Pt2PdCu3 (P4/mmm) by MACE-MPA-0 (machine-learned potential) -> elastic stiffness c44 96.44 GPa, νH 0.346, aggregate compressional wave velocity VP 4.086 km/s, S-wave velocity of the polycrystalline material 1.981 km/s, Debye characteristic temperature from elastic data 276.1 K
Au3RbSe2 (P-3m1, No. 164) by SG4 -> elastic stiffness c44 11.31 GPa, νH 0.270, aggregate compressional wave velocity VP 1.673 km/s, S-wave velocity of the polycrystalline material 0.939 km/s, Debye characteristic temperature from elastic data 102.2 K
Al2AsIn3Sb4 (I-4m2, No. 119) by DFT-PBEsol -> elastic stiffness c44 30.49 GPa, νH 0.290, Vickers hardness (empirical model) 3.596 GPa, aggregate compressional wave velocity VP 3.951 km/s, S-wave velocity of the polycrystalline material 2.147 km/s, Debye characteristic temperature from elastic data 227.3 K
ScTi3Co6Ni2 (R3m) by SevenNet-l3i5 (machine-learned potential) -> elastic stiffness c44 52.35 GPa, maximum phonon frequency at Γ (simulation cell) 357.7 cm-1, νH 0.341, aggregate compressional wave velocity VP 5.673 km/s, S-wave velocity of the polycrystalline material 2.784 km/s, Debye characteristic temperature from elastic data 400.2 K
HfMoNb2 (P4/mmm, No. 123) by PET-MAD-S 1.6 (machine-learned potential) -> elastic stiffness c44 61.58 GPa, νH 0.295, aggregate compressional wave velocity VP 4.558 km/s, S-wave velocity of the polycrystalline material 2.459 km/s, Debye characteristic temperature from elastic data 309.1 K
rhombohedral Sb (R-3m) by PET-OMat-S (machine-learned potential) -> elastic stiffness c44 23.46 GPa, νH 0.283, aggregate compressional wave velocity VP 3.205 km/s, S-wave velocity of the polycrystalline material 1.764 km/s, Debye characteristic temperature from elastic data 184.2 K; vs lab value: C44 39.3 GPa (single crystal, 295 K), Poisson's ratio 0.33 (293 K), longitudinal speed of sound 3140 m/s (α-As type), transverse speed of sound 1800 m/s (α-As type), Debye temperature 200 K (0 to 300 K, approximate value)
RbLi2F3 (I4/mmm) by WC -> elastic stiffness c44 16.41 GPa
MgPbP2 (I-42d) by DFT-HSE06 -> elastic stiffness c44 36.90 GPa, νH 0.297, aggregate compressional wave velocity VP 4.434 km/s, S-wave velocity of the polycrystalline material 2.384 km/s, Debye characteristic temperature from elastic data 266.8 K
Ag4Pd4Pt (I4/mmm, No. 139) by EAM (force field) -> elastic stiffness c44 64.74 GPa, νH 0.370, aggregate compressional wave velocity VP 4.056 km/s, S-wave velocity of the polycrystalline material 1.843 km/s, Debye characteristic temperature from elastic data 247.7 K
CrGaMn2 (P4/mmm, No. 123) by SevenNet-0 (machine-learned potential) (remark: doubtful: it relaxed to a cell whose proportions differ from the given one's by over 8%) -> elastic stiffness c44 85.82 GPa, νH 0.374, aggregate compressional wave velocity VP 6.280 km/s, S-wave velocity of the polycrystalline material 2.814 km/s, Debye characteristic temperature from elastic data 409.6 K
Ag2IrY3 (P-3m1, No. 164) by PET-OMat-S (machine-learned potential) -> elastic stiffness c44 31.61 GPa, νH 0.329, aggregate compressional wave velocity VP 3.905 km/s, S-wave velocity of the polycrystalline material 1.974 km/s, Debye characteristic temperature from elastic data 233.2 K
Ge2TaTi2Zr (P4mm, No. 99) by PET-MAD-S 1.6 (machine-learned potential) -> elastic stiffness c44 57.86 GPa, νH 0.370, aggregate compressional wave velocity VP 4.673 km/s, S-wave velocity of the polycrystalline material 2.126 km/s, Debye characteristic temperature from elastic data 276.7 K
Cl4Cs2Yb (I4/mmm, No. 139) by DFT-PBEsol -> elastic stiffness c44 5.20 GPa, νH 0.301, aggregate compressional wave velocity VP 2.928 km/s, S-wave velocity of the polycrystalline material 1.562 km/s, Debye characteristic temperature from elastic data 160.8 K
Cl6KMgSb (P312, No. 149) by PET-OMAD-S+D3(BJ) (machine-learned potential) -> elastic stiffness c44 9.36 GPa, νH 0.347, aggregate compressional wave velocity VP 3.345 km/s, S-wave velocity of the polycrystalline material 1.620 km/s, Debye characteristic temperature from elastic data 180.0 K
LuPo2Rb (R-3m, No. 166) by DFT-HSE06 -> elastic stiffness c44 16.79 GPa, νH 0.246, aggregate compressional wave velocity VP 2.572 km/s, S-wave velocity of the polycrystalline material 1.494 km/s, Debye characteristic temperature from elastic data 145.3 K
Co3Ru3Ge2Si (P-62m) by PET-OMat-S (machine-learned potential) -> elastic stiffness c44 75.80 GPa, maximum phonon frequency at Γ (simulation cell) 376.2 cm-1, νH 0.398, aggregate compressional wave velocity VP 5.215 km/s, S-wave velocity of the polycrystalline material 2.147 km/s, Debye characteristic temperature from elastic data 307.4 K
Ir3V2Zn (P4/mmm, No. 123) by PET-OMat-S (machine-learned potential) -> elastic stiffness c44 110.7 GPa, νH 0.307, aggregate compressional wave velocity VP 4.934 km/s, S-wave velocity of the polycrystalline material 2.603 km/s, Debye characteristic temperature from elastic data 359.1 K
AgGaIn2Sc4 (R-3m, No. 166) by PET-OMAD-S (machine-learned potential) -> elastic stiffness c44 19.53 GPa, νH 0.380, aggregate compressional wave velocity VP 4.125 km/s, S-wave velocity of the polycrystalline material 1.814 km/s, Debye characteristic temperature from elastic data 223.8 K
Cd4S4TeZn (I-4m2, No. 119) by PET-OMat-S (machine-learned potential) -> elastic stiffness c44 24.05 GPa, νH 0.342, aggregate compressional wave velocity VP 3.947 km/s, S-wave velocity of the polycrystalline material 1.934 km/s, Debye characteristic temperature from elastic data 216.5 K
O8PdPt3Rh4 (R-3m, No. 166) by MACE-MPA-0 (machine-learned potential) -> elastic stiffness c44 49.88 GPa, maximum phonon frequency at Γ (simulation cell) 527.3 cm-1, mixing energy relative to RhPdO2 and RhPtO2 in the R-3m structure 15.43 meV/atom, νH 0.377, aggregate compressional wave velocity VP 4.447 km/s, S-wave velocity of the polycrystalline material 1.978 km/s
AlCoTi (I4mm, No. 107) by EAM (force field) (remark: doubtful: it relaxed to a cell whose proportions differ from the given one's by over 8%) -> elastic stiffness c44 63.49 GPa, νH 0.321, aggregate compressional wave velocity VP 5.731 km/s, S-wave velocity of the polycrystalline material 2.941 km/s, Debye characteristic temperature from elastic data 397.4 K
PdNi4 (I4/m) by EAM (force field) -> elastic stiffness c44 96.27 GPa, νH 0.328, aggregate compressional wave velocity VP 5.096 km/s, S-wave velocity of the polycrystalline material 2.581 km/s, Debye characteristic temperature from elastic data 378.5 K
Al3MnSi2Y3 (P-62m, No. 189) by PET-OMat-S (machine-learned potential) (remark: not the ground state) -> elastic stiffness c44 88.52 GPa, νH 0.173, aggregate compressional wave velocity VP 6.103 km/s, S-wave velocity of the polycrystalline material 3.836 km/s, Debye characteristic temperature from elastic data 468.7 K
CoFeNi (P4/mmm, No. 123) by MACE-MPA-0 (machine-learned potential) -> elastic stiffness c44 115.3 GPa, νH 0.309, aggregate compressional wave velocity VP 5.768 km/s, S-wave velocity of the polycrystalline material 3.035 km/s, Debye characteristic temperature from elastic data 450.3 K; vs lab value: CoFeNi (alloy, Fm-3m): Poisson's ratio 0.34 (isotropic average from single-crystal sound velocities)